Computed values

r²SCAN predicts that NbMoSiGe (Pmm2, no. 25) has an average volume per atom of 16.0 Å^3/atom.
r²SCAN+rVV10 predicts that Ga3In2As4Sb (Cm) has an average volume per atom of 25.8 Å^3/atom.
optPBE-vdW predicts that LiN₃ (C2/m, no. 12) has an average volume per atom of 11.0 Å^3/atom.
PBEsol gives LT-ZrMo₂O₈ an average volume per atom of 18.0 Å^3/atom. As measured, it has a volume of 17.87 Å³/atom (diffraction).
PBEsol predicts that Sr₆SiGeO₂ (Imm2, no. 44) has an average volume per atom of 24.9 Å^3/atom.
GFN1-xTB (tight binding) gives B₄AsN₃ (P4̄3m, no. 215) an average volume per atom of 7.7 Å^3/atom.
vdW-DF-cx gives MnS₂ (R3̄m, no. 166) an average volume per atom of 17.1 Å^3/atom. Experiment gives MnS2 (Pa-3) a volume of 18.76 Å³/atom (diffraction).
r²SCAN gives Ti3AlN (P4/mbm) an average volume per atom of 13.9 Å^3/atom.
rVV10 gives In2Ga2SSe3 (Pm) (-2% biaxial strain in the (001) plane) an average volume per atom of 26.5 Å^3/atom.
HISS+SOC predicts that stannite Cu₂ZnSiTe₄ (I4̄2m, no. 121) (-1.2% biaxial strain in the (100) plane) has an average volume per atom of 26.3 Å^3/atom.
LDA gives CuAlSeTe (I2₁2₁2₁, no. 24) an average volume per atom of 23.6 Å^3/atom.
PBEsol gives NaLiSeO₄ (I4̄, no. 82) an average volume per atom of 15.0 Å^3/atom.
r²SCAN+D3(BJ) gives Ca2P (R-3m) an average volume per atom of 34.2 Å^3/atom.
HSE06 predicts that Ta₂Nb₂AsN₃ (Pmm2, no. 25) (-1.6% biaxial strain in the (001) plane) has an average volume per atom of 12.0 Å^3/atom.
PET-MAD-S 1.6+D3(BJ) (machine-learned potential) predicts that HfZrS₄ (C2/m, no. 12) has an average volume per atom of 23.0 Å^3/atom.
HSE06 gives NbZr2C (Cmcm) an average volume per atom of 16.6 Å^3/atom.
MACE-MPA-0 (machine-learned potential) predicts that Mn₂C (Pnnm, no. 58) has an average volume per atom of 9.4 Å^3/atom.
WC gives Ca₂PdPtGa₄Sn₂ (Amm2, no. 38) an average volume per atom of 21.1 Å^3/atom.
r²SCAN predicts that ScHf₄Ti (Amm2, no. 38) (-2.4% biaxial strain in the (100) plane) has an average volume per atom of 21.0 Å^3/atom.
GFN1-xTB (tight binding) gives Pb₅SnTe₆ (C2/m, no. 12) (+1.5% biaxial strain in the (100) plane) an average volume per atom of 29.4 Å^3/atom.
LDA predicts that MgTiN₂ (R3̄m, no. 166) (at 1.5 GPa) has an average volume per atom of 9.4 Å^3/atom.
LDA predicts that MgGa₂SiN₄ (I4̄2m, no. 121) has an average volume per atom of 10.8 Å^3/atom.
HISS gives MgYAu₂ (Fm3̄m, no. 225) an average volume per atom of 20.7 Å^3/atom.
PBEsol predicts that MgCN₂ (R3̄m, no. 166) (+0.5% uniaxial strain along [0001]) has an average volume per atom of 10.9 Å^3/atom.